monoclinic NiSbSe4 [P2/m] was studied in GGA-PBEsol, where its volume per atom equals 20.8 A^3/atom.

Within PET-OMat-S+D3(BJ) (machine-learned potential), CsRbCa2I6 [P4/mmm] is found to have a volume per atom of 45.4 A^3/atom.

Within GGA-PBE, monoclinic ordered Sc0.75In0.25N [C2/m] (-3% biaxial strain in the (001) plane) is found to have a volume per atom of 11.4 A^3/atom.

Within GGA-PBEsol, rhombohedral Mo2Zr3N5 [R-3m] (at 4 GPa) is found to have a volume per atom of 10.8 A^3/atom.

tetragonal AuHf2 [I4/mmm] (-1.5% biaxial strain in the (001) plane) was studied in GGA-PBEsol, where its volume per atom equals 19.6 A^3/atom. When unstrained AuHf2 (I4/mmm) is measured, the volume is 20.19 Å³/atom (diffraction).

Within MACE-MPA-0 (machine-learned potential), monoclinic Ge2Sb2SeTe4 [Cm] (+0.8% biaxial strain in the (001) plane) is found to have a volume per atom of 31.7 A^3/atom.

Within PBE+D3(BJ), rock-salt AlAs [Fm-3m] is found to have a volume per atom of 17.9 A^3/atom. As measured, AlAs (F-43m) has a volume of 22.67 Å³/atom (diffraction).

tetragonal ordered Mg0.2Zn0.8O [I-4m2] (-1.5% uniaxial strain along [001]) was studied in rigid-ion Morse (force field), where its volume per atom equals 11.7 A^3/atom.

2H-AlN (at 10 GPa) was studied in MEAM (force field), where its volume per atom equals 10.0 A^3/atom. When AlN (P63mc) at ambient pressure is measured, the volume is 10.43 Å³/atom (diffraction).

TaTiC2 [P4/mmm] (+0.8% uniaxial strain along [100]) was studied in GGA-PBEsol, where its volume per atom equals 10.5 A^3/atom.

Within GGA-PBE, rhombohedral ordered In0.5Al0.5N [R-3m] is found to have a volume per atom of 10.7 A^3/atom.

Within GGA-PBEsol, cubic ordered InSb0.25P0.75 [P-43m] (+3% biaxial strain in the (001) plane) is found to have a volume per atom of 28.2 A^3/atom.